At the SevenNet-l3i5 (machine-learned potential) level, I₂LiTl [Cmcm] (remark: without LO-TO splitting) shows a highest zone-center phonon of 286 cm⁻¹.
According to rVV10, titanium nitride iodide (TiNI) [P4/nmm] (remark: without LO-TO splitting) has a highest zone-center phonon of 629 cm⁻¹.
Experimentally, Bi2GeTe4 (R-3m) has a highest zone-centre phonon of 152 cm⁻¹ (single crystal, 300 K, Raman scattering). According to rVV10, Bi₂GeTe₄ [R-3m] (remark: without LO-TO splitting) has a highest zone-center phonon of 140 cm⁻¹.
At the DFT-HSE06 level, Al₃CoTa₂ [R-3m] (+1% uniaxial strain along [11-20]) (remark: without LO-TO splitting) shows a highest zone-center phonon of 543 cm⁻¹.
At the DFT-r2SCAN level, CaHgI₂ [R-3m] (+1.5% biaxial strain in the (11-20) plane) (remark: without LO-TO splitting) shows a highest zone-center phonon of 210 cm⁻¹.
According to DFT-PBEsol, CdHgSe₈Zn₆ [P-42m] (remark: without LO-TO splitting) has a highest zone-center phonon of 228 cm⁻¹.
According to PET-OMat-S (machine-learned potential), CsKNa2Te2 [P4mm] (+2.4% biaxial strain in the (110) plane) (remark: without LO-TO splitting) has a highest zone-center phonon of 167 cm⁻¹.
At the r²SCAN+D3(BJ) level, AsSSi [P-1] (remark: without LO-TO splitting) shows a highest zone-center phonon of 544 cm⁻¹.
At the MACE-MPA-0 (machine-learned potential) level, Fe₃Mn₂ [C2/m] (remark: without LO-TO splitting) shows a highest zone-center phonon of 233 cm⁻¹.
At the DFT-r2SCAN level, Mg₃Rh₄Ti [P4/mmm] (remark: without LO-TO splitting) shows a highest zone-center phonon of 347 cm⁻¹.
At the DFT-PBEsol level, Al₂Mg₃O₆ [R3m] (remark: without LO-TO splitting) shows a highest zone-center phonon of 738 cm⁻¹.
According to HISS, L12-ordered CoNi₃ (remark: without LO-TO splitting) has a highest zone-center phonon of 316 cm⁻¹.
At the r²SCAN+D3(BJ) level, AsCl2Br [P1] (at 8 GPa) (remark: without LO-TO splitting) shows a highest zone-center phonon of 352 cm⁻¹.
According to PBEsol+D3, B3 magnesium selenide (+2.25% biaxial strain in the (111) plane) (remark: without LO-TO splitting) has a highest zone-center phonon of 278 cm⁻¹.
According to DFT-r2SCAN, MnRu [R-3m] (remark: not the ground state; doubtful; without LO-TO splitting) has a highest zone-center phonon of 262 cm⁻¹.
At the DFT-PBEsol level, NbP₂Sb₂Ti₃ [P3m1] (remark: without LO-TO splitting) shows a highest zone-center phonon of 431 cm⁻¹.